First-principles data

CsNaTiO3 [Cmcm]
functional: DFT (LDA)
average volume per atom: 14.9 Å³ per atom

Hf2Ta2CN3 [Cmmm]
functional: MACE-MPA-0 (machine-learned potential)
average volume per atom: 11.5 Å³ per atom

YPd2Al [P63/mmc], at 6 GPa
functional: DFT (PBEsol)
average volume per atom: 17.4 Å³ per atom

titanium nitride [R3m]
functional: r2SCAN+SOC
average volume per atom: 9.6 Å³ per atom
measured: TiN (Fm-3m): volume = 9.51 Å³/atom (diffraction)

SiCl3 [R-3], at 8 GPa
functional: PBEsol+D3
average volume per atom: 20.2 Å³ per atom

Mo2CrMn3 [R-3m], (0001) plane strained biaxially by -0.5%
functional: BLYP
average volume per atom: 12.9 Å³ per atom

rhombohedral BaTiO3 [R3m], +0.8% biaxial strain in the (11-20) plane
functional: DFT (r2SCAN)
average volume per atom: 13.2 Å³ per atom
measured: unstrained BaTiO3 (R3m): volume = 12.85 Å³/atom (diffraction)

Ni3Sn [P63/mmc], +2.4% uniaxial strain along [1-100]
functional: r2SCAN+SOC
average volume per atom: 12.6 Å³ per atom
measured: unstrained Ni3Sn (P63/mmc): volume = 12.89 Å³/atom (diffraction)

InGaAl4N3P3 [Cm]
functional: r2SCAN+D4
average volume per atom: 15.7 Å³ per atom

YB [R-3m]
functional: OFR2
average volume per atom: 16.9 Å³ per atom

NbSn2 [I4/mmm]
functional: r2SCAN+rVV10+SOC
average volume per atom: 20.5 Å³ per atom
measured: NbSn2 (Fddd): volume = 22.12 Å³/atom (diffraction)

Ti2Ta5Mo [I4/mmm]
functional: hybrid DFT (HSE06)
average volume per atom: 17.3 Å³ per atom

Rh2CuTi3 [Cmmm]
functional: DFT (PBEsol)
average volume per atom: 14.3 Å³ per atom

SrSc2O4 [Cmcm]
functional: PET-OMAD-S+D3(BJ) (machine-learned potential)
average volume per atom: 12.1 Å³ per atom

aluminum monoselenide [Pnnm]
functional: hybrid DFT (HSE06)
average volume per atom: 26.7 Å³ per atom

Hf2SSe2Te [P3m1]
functional: vdW-DF3-opt2
average volume per atom: 25.2 Å³ per atom

Cs2KRbAu2P2 [Pm]
functional: DFT (LDA)
average volume per atom: 29.7 Å³ per atom

Pb9Te2Se [C2/m]
functional: MACE-MPA-0 (machine-learned potential)
average volume per atom: 33.3 Å³ per atom

MgCdTe2 [Pmc2_1]
functional: PET-OMat-S (machine-learned potential)
average volume per atom: 35.4 Å³ per atom

NbPt [P2/m]
functional: HISS
average volume per atom: 15.9 Å³ per atom

full-Heusler ScPd2Sn, uniaxial strain ε = +3% along [001]
functional: DFT (PBEsol)
average volume per atom: 17.1 Å³ per atom
measured: unstrained ScPd2Sn (Fm-3m): volume = 17.19 Å³/atom (diffraction)

Au3Cu5 [Cmmm], at 6 GPa
functional: BEEF-vdW
average volume per atom: 14.1 Å³ per atom

MgCd5Se4Te2 [P31m]
functional: DFT (r2SCAN)
average volume per atom: 30.4 Å³ per atom

SrCaRh2Sn2 [Imma]
functional: hybrid DFT (HSE06)
average volume per atom: 24.5 Å³ per atom